formula & space group & system & experiment & functional & result \\
\hline
radium magnesium antimonide (RaMg2Sb2) & P-3m1 & - & - & r²SCAN+rVV10 & formation energy -0.90 eV/atom \\
scandium zirconium nitride (ScZr2N3) & C2/m & - & - & r²SCAN & net magnetic moment 0.00 μB/atom \\
La2AgAuCd intermetallic & Cmmm & (221) slab & - & r²SCAN & surface energy 0.81 J/m2 \\
MgMnTe2 & P-4m2 & - & - & HSE06 & calculated least direct gap 3.23 eV; calculated band gap with spin-orbit coupling 3.05 eV \\
ScNi4Au intermetallic & F-43m & - & - & r²SCAN & bulk modulus 167 GPa \\
Sm2RhGe2 & C2/m & - & - & r²SCAN & volume 21.6 Å³/atom \\
scandium monocarbide (ScC) & I4/mmm & - & ScC (hexagonal): density = 3.577 g/cm³ (X-ray) & r²SCAN & density 3.37 g/cm³; cohesive energy 6.01 eV/atom; states at Fermi level 0.357 per eV per atom \\
calcium lanthanum aluminum oxide (CaLaAlO4) & I4mm & - & - & HSE06 & calculated band gap 4.57 eV \\
zirconium antimonide (Zr5Sb4) & P63/mcm & - & - & r²SCAN & shear modulus 51 GPa; Young's modulus 134 GPa \\
ZrZn2Sn intermetallic & P4/mmm & - & - & r²SCAN & density 7.80 g/cm³; energy above competing phases -5 meV/atom; cohesive energy 3.32 eV/atom; states at Fermi level 0.26 per eV per atom \\
cesium peroxide (Cs2O2) & Immm & - & - & diffusion Monte Carlo on cohesion (with LDA's fixed nodes) & cohesive energy by diffusion Monte Carlo 2.91 eV per atom \\
scandium titanium rhodium boride (Sc2TiRh5B2) & P4/mbm & - & - & r²SCAN & shear modulus 107 GPa; Young's modulus 275 GPa \\
CaBPO5 & P3121 & - & - & r²SCAN & net magnetic moment 0.00 μB/atom \\
Li2MgGeTe4 & I-4 & (100) surface & - & r²SCAN & surface energy 0.36 J/m2 \\
ZrNbC2 & R-3m & (10-14) surface & - & r²SCAN & surface energy 1.58 J/m2 \\
barium cobalt germanide (BaCo2Ge2) & I4/mmm & - & - & r²SCAN & volume 20.2 Å³/atom \\
erbium cobalt boride (ErCo2B2) & I4/mmm & (105) slab, no spin & - & r²SCAN & surface energy 2.37 J/m2 \\
copper beryllium tin selenide (Cu2BeSnSe4) & I-4 & - & - & r²SCAN & calculated least direct gap 0.47 eV \\
MgAl2GeN4 & I-42m & - & - & r²SCAN & shear modulus 109 GPa; Young's modulus 275 GPa \\
CaCN2 & R-3m & - & formation enthalpy = -352 kJ/mol (298 K) & the RPA on formation and cohesion (on r²SCAN's orbitals) & formation energy by the RPA -0.91 eV per atom; cohesive energy by the RPA 5.46 eV per atom \\
FeCo3Al2 & P-3m1 & - & - & r²SCAN & shear modulus 118 GPa; Young's modulus 294 GPa \\
Lu2MnSn2 intermetallic & P4/mbm & - & - & r²SCAN & calculated band gap 0.00 eV \\
titanium iron germanide (TiFe6Ge6) & P6/mmm & - & ordered moment = 1.68 μB (for Fe, 2 K, powder neutron diffraction) & r²SCAN & largest atomic moment 2.51 μB; magnetisation 0.00 T; size of the spin polarisation at Fermi level 0.00 %; lead of parallel spins over the best other order -31 meV per magnetic atom \\
CaNi4As3 & P4/mmm & - & - & r²SCAN & net magnetic moment 0.00 μB/atom \\